Simulation summary

formula & space group & theory & remark & result & experiment \\
\hline
hexagonal BaAu₅ & P6/mmm & r²SCAN & - & net magnetic moment 0.0 μB per atom & - \\
monoclinic CoO₂ & C2/m & r2SCAN+U & - & theoretical least direct gap 1.18 eV & - \\
cubic TiMo₃N₄ & Pm3̄m & PBEsol+DMFT at 600 K & - & magnetic ions' share of the states at the poorer edge of the gap by DMFT, taken as 0 if there is no gap or a wide band sets it 0.00 % & - \\
rhombohedral HfTiN₂ & R3̄m & r²SCAN & - & logarithmic mean energy of the phonons that couple in r2SCAN 26.7 meV; London penetration depth without defects in r2SCAN 37 nm; coherence length without defects in r2SCAN 51 nm; spread of the superconducting gap over the Fermi surface in r2SCAN 49 %; product of λ and the phonons' mean square energy in r2SCAN 1079 meV² & - \\
cubic Tc₂MnSi & Fm3̄m & r²SCAN & - & theoretical band gap 0.0 eV & - \\
monoclinic HfZrSeS₅ & Pm & r2SCAN+rVV10 & - & mass that the first step takes up as O2 1.6 % & - \\
orthorhombic Ni₃O₄ & Cmmm & UppASD on a fit to orders in HSE06 & - & Néel temperature that the spin dynamics takes 549 K; frequency of the highest magnons at 300 K 21.1 THz; width of the highest magnons' line at 300 K 1.7 THz & - \\
monoclinic Y₃Ni₃Ga₈ & Cm & GGA-PBEsol & - & formation energy -0.6 eV per atom & - \\
cubic ZrVF₆ & Fm3̄m & r²SCAN & - & theoretical band gap 1.8 eV & - \\
α-BeH₂ & - & r2SCAN+rVV10 & - & volume 8 Å³ per atom & volume 8.09 Å³/atom (diffraction) \\
pyrochlore Lu2V2O7 & Fd-3m & r2SCAN+DMFT on the frontier bands at 600 K & - & instantaneous local moment along one axis by DMFT on the frontier bands 1 μB & - \\
cubic Y₃ScO₆ & Ia3̄ & HSE & - & theoretical least direct gap 5.37 eV & - \\
rhombohedral K₃B₆O₁₀Br (101̄1) surface & R3m & r2SCAN+rVV10 & may be polar & surface energy 0.7 J/m² & - \\
orthorhombic TcP₃ & Pnma & r²SCAN & - & formation energy -0.5 eV per atom & - \\
Ti3Ni4As4 & Pm & r²SCAN & - & density 7.07 g/cm³; energy above competing phases -30 meV/atom; cohesive energy 4.77 eV/atom; states at Fermi level 0.21 per eV per atom & - \\
Hf2(CN2)N2 & P-3m1 & r2SCAN+rVV10 & - & volume 12 Å³ per atom & - \\